{"formula": "TaInSe₂", "sg": "P6̄m2, #187", "xc": "DFT (r2SCAN)", "formation energy [eV per atom]": -0.7}
{"formula": "Zn4Te3Se", "sg": "I-42m", "xc": "r²SCAN+rVV10", "formation energy [eV per atom]": -0.6}
{"formula": "La3Ga4", "sg": "R-3", "xc": "DFT (r2SCAN)", "formation energy [eV per atom]": -0.6}
{"formula": "Mn3GaC", "sg": "Pm-3m", "xc": "DFT (r2SCAN)", "formation energy [eV per atom]": -0.2}
{"formula": "Rb4AuS", "sg": "R-3m", "xc": "r²SCAN+rVV10", "formation energy [eV per atom]": -0.7}
{"formula": "Hg₂Ag₅Mg", "sg": "Pbam, #55", "xc": "BEEF-vdW", "formation energy [eV per atom]": 0.0}
{"formula": "Ti₂CaO₅", "sg": "Pbam, #55", "xc": "DFT (r2SCAN)", "formation energy [eV per atom]": -3.4}
{"formula": "Zn₉Cu₂La", "sg": "I4₁/amd, #141", "xc": "DFT (r2SCAN)", "formation energy [eV per atom]": -0.3}
{"formula": "Bi₃OSe₃", "sg": "P6₃/m, #176", "xc": "r²SCAN+rVV10", "formation energy [eV per atom]": -0.5}
{"formula": "Cr₄₇C₄₈Se", "sg": "P6̄2m, #189", "case": "nonmagnetic calculation", "xc": "DFT (r2SCAN)", "formation energy [eV per atom]": 0.2}
{"formula": "ZnCu₂SiSe₄", "sg": "I4̄2m, #121", "xc": "r²SCAN+rVV10", "formation energy [eV per atom]": -0.5}
{"formula": "Mo₂NbO₈", "sg": "P3̄m1, #164", "xc": "DFT (r2SCAN)", "formation energy [eV per atom]": -2.3}
{"formula": "B2 AgMg", "xc": "DFT (r2SCAN)", "formation energy [eV per atom]": -0.2, "observed": "formation enthalpy = -36.9 kJ/mol, or -0.1912 eV/atom (273 K, tin solution calorimetry)"}
{"formula": "SmRhO3", "sg": "Pnma", "xc": "DFT (r2SCAN)", "formation energy [eV per atom]": -2.4}
{"formula": "Sn₃In₂Ba₃", "sg": "Cmcm, #63", "xc": "DFT-PBEsol", "formation energy [eV per atom]": -0.6}
{"formula": "Sr7Al16GeSi16O64", "sg": "P1", "xc": "DFT (r2SCAN)", "formation energy [eV per atom]": -3.2}
{"formula": "Y4GaSe3", "sg": "Pm-3m", "xc": "DFT (r2SCAN)", "formation energy [eV per atom]": -1.8}
{"formula": "Cu₃O₂F₂", "sg": "P2₁/c, #14", "xc": "DFT (r2SCAN)", "formation energy [eV per atom]": -1.2}
{"formula": "MgBaO₂", "sg": "Pnma, #62", "xc": "DFT (r2SCAN)", "formation energy [eV per atom]": -2.8}
{"formula": "SnZnSrSe₄", "sg": "Fdd2, #43", "xc": "r²SCAN+rVV10", "formation energy [eV per atom]": -1.1}
{"formula": "Pt₃Ca₂O₈", "sg": "R3̄m, #166", "xc": "r²SCAN+rVV10", "formation energy [eV per atom]": -1.6}
{"formula": "CaSb₂Te₄", "sg": "R3̄m, #166", "xc": "r²SCAN+rVV10", "formation energy [eV per atom]": -0.6}
{"formula": "Hf₄GeC₂", "sg": "Cmcm, #63", "xc": "r²SCAN+rVV10", "formation energy [eV per atom]": -0.9}
{"formula": "La", "sg": "P3̄m1, #164", "case": "nonmagnetic calculation", "xc": "DFT (r2SCAN)", "formation energy [eV per atom]": 0.0}